Q: What does rSCAN give for LiGaS<sub>2</sub> in I-42d, No. 122?
A: The volume is 19.9 Å³/atom.
Experimentally, LiGaS2 (Pna21) has a volume of 20.01 Å³/atom (diffraction).